DFT results

trigonal Ge2Sc2Te5 in P-3m1 by rev-vdW-DF2 -> atomic volume 28.5 Å^3/atom
trigonal MnVAsSb in P3m1, at 6 GPa by DFT (PBE) -> electronic density of states near the Fermi level (within about 0.2 eV) 0.838 states/eV per atom, mean Fermi velocity ⟨v_F⟩ 2.310 10⁵ m/s, spin polarization near the Fermi level -20.09 %, largest atomic spin magnetic moment 2.501 μB
monoclinic CoPt2PdSi4 in Pm, +1% biaxial strain in the (100) plane by DFT (PBE) -> unit cell dimension a 5.405 angstrom, lattice parameter b 3.542 angstrom, unit-cell parameter c 6.055 angstrom, ρ 9.567 g/cc, average nearest-neighbor distance 2.380 angstrom, distance from platinum to the closest atom in its first coordination shell 2.414 angstrom
WAl in R-3m by PET-MAD-S 1.6 (machine-learned potential) -> atomic volume 15.2 Å^3/atom
trigonal MgCd2Se3 in P3m1, P3m1 order with 17% unlike pairs by DFT-LDA -> computed smallest valence-to-conduction band gap at the same k-point 0.646 eV
Mn2Fe2PdNi3 in Pmmm, +1.5% uniaxial strain along [010] by DFT (PBEsol) -> net spin moment 1.84 μ_B/atom
cubic YRuBi in F-43m by SCAN -> single-crystal elastic constant C44 29.66 GPa, VRH Poisson's ratio 0.334, speed of sound (longitudinal, polycrystalline) 4.034 km s⁻¹, transverse acoustic velocity v_T in polycrystalline form 2.013 km s⁻¹, Debye temperature Θ_D from the average sound velocity 233.1 K
monoclinic SiGe in Cm by GW (G₀W₀@PBE) -> computed smallest valence-to-conduction band gap at the same k-point 1.471 eV
tetragonal Co2HfSi2 in I4/mmm, +2.4% biaxial strain in the (001) plane by LDA (VWN) -> electronic density of states near the Fermi level (within about 0.2 eV) 0.633 states/eV per atom
hexagonal MoSSe in P63mc by GFN1-xTB (tight binding) (remark: doubtful: it relaxed to a cell whose proportions differ from the given one's by over 8%) -> atomic volume 18.9 Å^3/atom
InGa6AlN8 in Cm, +1.5% uniaxial strain along [100] by GFN1-xTB (tight binding) -> atomic volume 13.5 Å^3/atom
trigonal Cr5Te8 in P-3m1, -2% biaxial strain in the (0001) plane by DFT (PBE) -> atomic volume 25.2 Å^3/atom
orthorhombic AgGaSeS in I212121 by r2SCAN meta-GGA -> directional harmonic mean hole mass ⟨1/m_h*⟩⁻¹ 0.413 m0
rhombohedral Ir4SiGe3 in R3 by DFT (PBEsol) -> K_0 239 GPa
FeSe in P63mc by DFT (PBE) (remark: not the ground state) -> atomic volume 22.0 Å^3/atom [measured: FeSe (P4/nmm): volume = 19.68 Å³/atom (293 K, diffraction)]
tetragonal Ba2TiSnO6 in P4/mmm, +0.5% biaxial strain in the (001) plane by rigid-ion Morse (force field) -> elastic strain energy 0.521 meV per atom, average in-plane normal stress (+ tensile, − compressive) 1.237 GPa
orthorhombic BaY2MnO5 in Immm, -1.6% uniaxial strain along [100] by DFT (PBEsol) -> longest Y–neighbour distance in the first coordination sphere 2.397 angstrom
orthorhombic Cs2Pb2Cl5Br in Cmmm by DFT (PBEsol) -> longest Cl–neighbour distance in the first coordination sphere 2.835 angstrom
monoclinic SnWSe4 in P2/m, at 2 GPa by rev-vdW-DF2 -> longest Sn–neighbour distance in the first coordination sphere 2.793 angstrom, ΔV/V -4.711 %
HfTaSe2Te2, 2D sheet by WC -> electronic density of states near the Fermi level (within about 0.2 eV) 0.463 states/eV per atom
ScNiBi in F-43m, on the lattice of YNiBi by DFT (PBE) -> largest atomic spin magnetic moment 0.000 μB
hexagonal CoBN2 in P-6m2 by rVV10 -> density of states at the Fermi level 0.388 states/eV per atom, mean Fermi velocity ⟨v_F⟩ 5.619 10⁵ m/s
orthorhombic GeSi4C4Sn in Imm2, +2% biaxial strain in the (001) plane by DFT-LDA -> atomic volume 13.0 Å^3/atom
orthorhombic NbTi3Si8 in Pmm2, -1% uniaxial strain along [100] by DFT (PBE) -> computed band gap 0.00 eV
B4 MgSe by DFT (PBE) -> polycrystalline shear modulus in the Voigt-Reuss-Hill approximation 15.88 GPa, modulus of elasticity (Hill average) 42.67 GPa, single-crystal elastic constant C11 68.38 GPa, single-crystal elastic constant C12 37.40 GPa, single-crystal elastic constant C13 31.76 GPa
trigonal Sn3Ge3Si2 in P3m1 by PBEsol+SOC -> electronic density of states near the Fermi level (within about 0.2 eV) 0.080 states/eV per atom
monoclinic Fe3Co3PtNi5 in Pm, +2.4% uniaxial strain along [001] by DFT (PBEsol) -> electronic density of states near the Fermi level (within about 0.4 eV) 0.839 states/eV per atom, spin polarization near the Fermi level -46.00 %, largest atomic spin magnetic moment 2.775 μB, elastic strain energy 4.030 meV per atom, applied uniaxial stress (σ > 0 for tension) 4.992 GPa
cubic Bi2Ru2O7 in Fd-3m, -1.5% biaxial strain in the (110) plane by r2SCAN meta-GGA -> atomic volume 12.2 Å^3/atom
In4AlP5 in Imm2, at 4 GPa by DFT (PBE) -> effective mass of electrons 0.10 m0
rhombohedral Pb2ZrTiO6 in R3m by DFT-LDA (remark: doubtful: it includes the strain energy of another functional's geometry) -> relative total energy (I4mm phase taken as zero) -0.94 meV per atom
orthorhombic SnSi in Pmma by PET-OMAD-S (machine-learned potential) -> atomic volume 26.6 Å^3/atom
orthorhombic Al5P4As in Imm2, -3% uniaxial strain along [100], other dimensions held by r2SCAN meta-GGA -> computed smallest valence-to-conduction band gap at the same k-point 1.534 eV